Compound; Symmetry; System; Theory; Remark; Result; experimental value
wurtzite InN; P63mc; +2.4% shear strain between [0001] and [1-100]; TASK; -; calculated smallest direct gap 0.461 eV; unstrained InN (P63mc): band gap = 0.7 eV (300 K, direct)
B2Te5; I4/m; -; AM05; -; formation energy 0.2 eV/atom; -
rutile-type silica; -; -; rigid-ion Morse (force field); -; "shear modulus (Hill average) 144.5 GPa; Young's modulus (Hill average) 373.0 GPa; elastic constant C11 458.1 GPa; elastic constant C12 127.2 GPa; elastic constant C13 247.7 GPa; elastic constant C33 601.7 GPa"; shear modulus = 220 GPa (stishovite, 298 K, Voigt-Reuss-Hill average), Young's modulus = 531 GPa (ultrasonic sound velocities), C11 = 453 GPa (stishovite (rutile structure), 298 K), C12 = 211 GPa (stishovite (rutile structure), 298 K), C13 = 203 GPa (stishovite (rutile structure), 298 K), C33 = 776 GPa (stishovite (rutile structure), 298 K)
GeSi₅N₈; Pm; (010) in-plane biaxial strain of -1.5%; DFT-PBEsol; -; "longest distance from Ge to its first shell of neighbours 1.818 Å; strain normal to the (010) plane 0.685 %"; -
Li₂HOI; Pnma; -; DFT-r2SCAN; -; electron effective mass 0.42 m_e; -
Ce₃ZrO₈; P4/mmm; initial space group P4/mmm; DFT-r2SCAN; doubtful: it includes the strain energy of another functional's geometry; formation energy -3.7 eV/atom; -
CrTiCN; R3m; under biaxial strain of +2% in the (0001) plane, other dimensions fixed; DFT-PBEsol; not the ground state; "density of states within about 0.2 eV of the Fermi level 0.666 states/eV per atom; mean Fermi velocity 2.698 10⁵ m/s; spin polarisation near the Fermi level 43.32 %; largest spin moment on one atom 1.925 μB; energy relative to the unstrained cell 11.53 meV/atom; mean in-plane stress, positive in tension 10.88 GPa"; -
manganese telluride; P6₃/mmc; -; DFT-PBEsol; -; volume 21 Å³/atom; volume = 25.08 Å³/atom (diffraction)
Mn₂AsPS₆; -; free-standing 2D crystal; HSE03; doubtful; ionization potential 5.4 eV; -
InGa₄PSb₄; R3m; -; vdW-DF-cx; doubtful: it includes the strain energy of another functional's geometry; formation energy -0.1 eV/atom; -
AlGa₃O₆; Cm; -; GFN1-xTB (tight binding); -; volume 11 Å³/atom; -
cadmium germanium arsenide; Pmn2₁; -; DFT-PBE; -; energy relative to the I-42d order 53.83 meV/atom; -
CdGaS2Cl; P2/m; -; DFT (LDA); -; hole mass (harmonic mean over directions) 0.671 m_e; -
Ti₂VSe₃Te₃; P3m1; -; PBE+D3(BJ); doubtful; lattice constant c 18.72 Å; -
SnSi₃C₂Ge₂; Pmm2; -1.5% uniaxial strain parallel to [010]; PET-OMAD-S (machine-learned potential); doubtful: it relaxed to a cell whose proportions differ from the given one's by over 8%; volume 16 Å³/atom; -
HfZr₂N₃; P-3m1; -2.4% uniaxial strain parallel to [11-20]; DFT-r2SCAN; -; "density of states within about 0.4 eV of the Fermi level 0.308 states/eV per atom; energy relative to the unstrained cell 7.472 meV/atom; uniaxial stress, positive in tension -8.741 GPa"; -
CoNiCuAl₃; Pm; (010) in-plane biaxial strain of -2.25%; DFT-PBE; -; "density of states within about 0.4 eV of the Fermi level 0.376 states/eV per atom; spin polarisation near the Fermi level -7.76 %; largest spin moment on one atom 0.633 μB"; -
InAl3P4; Pm; -; GLLB-SC; -; hole mass (harmonic mean over directions) 0.433 m_e; -
Al2SbAs; P-4m2; -; GW (G0W0 from LDA); -; calculated band gap 1.0 eV; -
strontium plumbate; I4/mcm; -; SevenNet-0 (machine-learned potential); -; volume 15 Å³/atom; SrPbO3 (Pnma): volume = 14.54 Å³/atom (diffraction)
CoPd₂NiAl₄; I4mm; -; SevenNet-l3i5 (machine-learned potential); -; lowest optical phonon at the zone centre (negative if imaginary) 73.14 cm⁻¹; -
InGa₃P₄; P3m1; -; DFT-r2SCAN; -; bulk modulus 81 GPa; -
4H-SiC; P63mc; +0.5% biaxial strain in the (10-10) plane; GFN1-xTB (tight binding); -; volume 11 Å³/atom; unstrained SiC (24-layer polytype, R3m): volume = 10.37 Å³/atom (diffraction)
PbSrNb₂O₆; P4/mmm; -; DFT-PBE; -; density of states within about 0.2 eV of the Fermi level 0.323 states/eV per atom; -